{"compound": "SrIn₂I₄", "space_group": "C2/m", "method": "mTASK", "hole mass (harmonic mean over directions) [m_e]": 1.045}
{"compound": "HfTiPd2W2", "space_group": "Imm2", "method": "HSE06 hybrid DFT", "remark": "without LO-TO splitting", "highest zone-center phonon frequency [cm⁻¹]": 296}
{"compound": "Ru₂CuAl", "space_group": "P4/mmm", "method": "GGA-PBEsol", "resistivity times mean free path, ρλ (in the basal plane) [10⁻¹⁶ Ω m²]": 6.988, "resistivity times mean free path, ρλ (along c) [10⁻¹⁶ Ω m²]": 6.875, "Poisson's ratio (Hill average)": 0.296, "longitudinal speed of sound in a polycrystal [km/s]": 6.322, "transverse speed of sound in a polycrystal [km/s]": 3.401, "elastic Debye temperature [K]": 483.9}
{"compound": "SnC", "space_group": "Imm2", "system": "in the unit cell of GeC", "method": "PET-MAD-S 1.6 (machine-learned potential)", "remark": "without LO-TO splitting", "highest zone-center phonon frequency [cm⁻¹]": 1337}
{"compound": "Hf2ZrPtSe7Te", "space_group": "Pm", "method": "r2SCAN+D3(BJ)", "mean distance from Zr to its 6 nearest neighbours [Å]": 2.709, "mean distance from Pt to its 6 nearest neighbours [Å]": 2.557}
{"compound": "Zn₂SiO₄", "space_group": "I-42m", "system": "+1% strain applied along the [001] axis", "expt.": "unstrained Zn2SiO4 (R-3): volume 12.46 Å³/atom (diffraction)", "method": "GGA-PBEsol", "volume [Å³ per atom]": 12.3}
{"compound": "Cu₂VTeS₃", "space_group": "Cm", "system": "biaxial ε_∥ = -0.75%, (001) plane", "method": "HSE06+D3(BJ)", "volume [Å³ per atom]": 20.1}
{"compound": "B20 CoSi", "system": "+1.5% strain applied along the [111] axis", "method": "HSE06 hybrid DFT", "volume [Å³ per atom]": 10.4}
{"compound": "Zr6Si2P", "space_group": "P-62m", "method": "GGA-PBEsol", "elastic constant C33 [GPa]": 212.6, "elastic constant C44 [GPa]": 93.07, "Poisson's ratio (Hill average)": 0.259, "longitudinal speed of sound in a polycrystal [km/s]": 6.351, "transverse speed of sound in a polycrystal [km/s]": 3.620, "elastic Debye temperature [K]": 450.2}
{"compound": "In₄Se₃", "space_group": "R-3m", "method": "r2SCAN+SOC", "density of states within about 0.2 eV of the Fermi level [states/eV per atom]": 0.397}
{"compound": "KRbAuBr₃Cl", "space_group": "Pm", "method": "SevenNet-l3i5 (machine-learned potential)", "remark": "without LO-TO splitting", "highest zone-center phonon frequency [cm⁻¹]": 241}
{"compound": "fcc Cu", "system": "biaxial ε_∥ = +1.5%, (110) plane", "method": "HSE12", "density of states within about 0.2 eV of the Fermi level [states/eV per atom]": 0.210, "mean Fermi velocity [10⁵ m/s]": 15.53}
{"compound": "In₂Ga₂As₃Sb", "space_group": "P3m1", "method": "r2SCAN meta-GGA", "remark": "without LO-TO splitting", "highest zone-center phonon frequency [cm⁻¹]": 250}
{"compound": "Mg₂Al₂S₂Se₃", "space_group": "P-3m1", "method": "HSE06+D3", "density [g/cm³]": 3.389, "mean distance to the nearest neighbour [Å]": 2.371, "lattice constant a [Å]": 3.803, "lattice constant c [Å]": 15.79, "mean distance from the Al site to its 4 nearest neighbours [Å]": 2.374}
{"compound": "Zr₆PdIn", "space_group": "Pm-3", "method": "r2SCAN meta-GGA", "density [g/cm³]": 7.458, "mean distance to the nearest neighbour [Å]": 2.811, "lattice constant a [Å]": 5.552, "mean distance from the Pd site to its 12 nearest neighbours [Å]": 3.090}
{"compound": "KGaSiS₄", "space_group": "I-4", "method": "r2SCAN meta-GGA", "calculated band gap [eV]": 3.58}
{"compound": "TiSiC₂", "space_group": "P-4m2", "method": "N12-SX", "calculated smallest direct gap [eV]": 1.754}
{"compound": "Zr3ScCd4", "space_group": "I4mm", "method": "r2SCAN meta-GGA", "volume [Å³ per atom]": 22.0}
{"compound": "Mg₃PdAl₃Ge₂", "space_group": "P-62m", "method": "SCAN+rVV10", "density of states within about 0.2 eV of the Fermi level [states/eV per atom]": 0.178}
{"compound": "HfTa₂N", "space_group": "P4/nmm", "system": "4 GPa", "method": "r2SCAN+D3(BJ)", "density of states within about 0.2 eV of the Fermi level [states/eV per atom]": 0.610}
{"compound": "CsRb₃K₂Tl₂Te₄", "space_group": "Pm", "method": "HSE06 hybrid DFT", "calculated band gap [eV]": 1.95}
{"compound": "ordered Ta₀.₅Nb₀.₅Mo₄", "space_group": "Cmmm", "system": "+2% equibiaxial strain in (001), other strain components zero", "method": "MACE-MPA-0 (machine-learned potential)", "energy relative to the unstrained cell [meV/atom]": 25.00, "mean in-plane stress, positive in tension [GPa]": 11.68}
{"compound": "W₃Cr", "space_group": "Pm-3n", "method": "GGA-PBEsol", "remark": "doubtful", "density of states within about 0.2 eV of the Fermi level [states/eV per atom]": 0.427}
{"compound": "ScCu₂", "space_group": "P6/mmm", "method": "HSE06 hybrid DFT", "density of states within about 0.2 eV of the Fermi level [states/eV per atom]": 0.545, "mean Fermi velocity [10⁵ m/s]": 5.719}